| crystal | space group | theory | remark | average volume per atom [Å^3/atom] | measured |
|---|---|---|---|---|---|
| orthorhombic Al₂PAs | No. 26 | GFN1-xTB (tight binding) | - | 21 | - |
| monoclinic HfSnSiGeO₈ | No. 8 | DFT (PBE) | - | 12 | - |
| rock-salt YAs | - | DFT-LDA | - | 23 | volume = 24.21 Å³/atom (diffraction) |
| Nb2CN | Imm2 | MACE-MPA-0 (machine-learned potential) | - | 11 | - |
| CdHgS2 | Pmn21 | r2SCAN meta-GGA | - | 26 | - |
| fcc La | Fm-3m | DFT (PBEsol) | - | 34 | volume = 37.13 Å³/atom (diffraction) |
| monoclinic ScAlTaNbO₈ | No. 3 | DFT (PBEsol) | - | 11 | - |
| B2 FeCo | No. 221 | PET-OMat-S (machine-learned potential) | - | 11 | volume = 11.66 Å³/atom (diffraction) |
| hexagonal Y₄P₂Se₃ | No. 187 | PET-MAD-S 1.6 (machine-learned potential) | - | 27 | - |
| monoclinic Pb₄S₂SeTe | No. 10 | DFT (PBE) | - | 30 | - |
| alpha′-Ag₃In | No. 221 | DFT (PBEsol) | - | 18 | volume = 17.79 Å³/atom (diffraction) |
| monoclinic BiPTa₂O₄S₄ | No. 8 | PET-OMAD-S+D3(BJ) (machine-learned potential) | - | 17 | - |
| CuPt-ordered In2AsSb | R3m | CHGNet 0.3.0 (machine-learned potential) | - | 33 | - |
| monoclinic InAl₂Ga₃N₆ | No. 8 | DFT (PBE) | - | 12 | - |
| orthorhombic AgZn₂InSe₄ | No. 42 | r2SCAN meta-GGA | - | 25 | - |
| cubic CdHg₃Te₄ | No. 215 | DFT (PBE) | - | 37 | - |
| monoclinic Ge₂SSe | No. 11 | rev-vdW-DF2 | - | 22 | - |
| rhombohedral Cs₄BiNbCl₁₂ | No. 166 | DFT (PBE) | - | 37 | - |
| tetragonal Nb₂VB₃ | No. 139 | PET-OMat-S (machine-learned potential) | - | 12 | - |
| rock-salt NaCl | - | DFT (PBEsol) | - | 22 | volume = 22.43 Å³/atom (298 K, diffraction) |
| fluorite-type CoSi2 | Fm-3m | PET-OMat-S (machine-learned potential) | - | 13 | volume = 12.87 Å³/atom (diffraction) |
| orthorhombic Sb₃O₇F | No. 65 | DFT (PBE) | - | 12 | - |
| orthorhombic perovskite SrHfO₃ | No. 62 | SevenNet-0 (machine-learned potential) | - | 14 | - |
| ZrTi2V2N5 | Immm | DFT (PBE) | - | 10 | - |
| MoPBr | R3m | PBE+D3(BJ) | - | 18 | - |
| rhombohedral B₂NP | No. 160 | SevenNet-l3i5 (machine-learned potential) | doubtful: it relaxed to a cell whose proportions differ from the given one's by over 8% | 8 | - |
| trigonal HfZrNbN₃ | No. 156 | MACE-MPA-0 (machine-learned potential) | - | 12 | - |
| trigonal Ge₃C | No. 156 | PET-OMat-S (machine-learned potential) | - | 18 | - |
| Ge | Ia-3 | Tersoff (force field) | - | 21 | Ge (Fd-3m): volume = 22.64 Å³/atom (298 K, diffraction) |
| alpha-Sn | Fd-3m | PET-OMat-S (machine-learned potential) | - | 37 | volume = 34.19 Å³/atom (diffraction) |
| monoclinic In₂AlGa₅N₂As₆ | No. 8 | DFT (PBE) | - | 21 | - |
| CoNiCu | Imm2 | DFT (PBEsol) | - | 11 | - |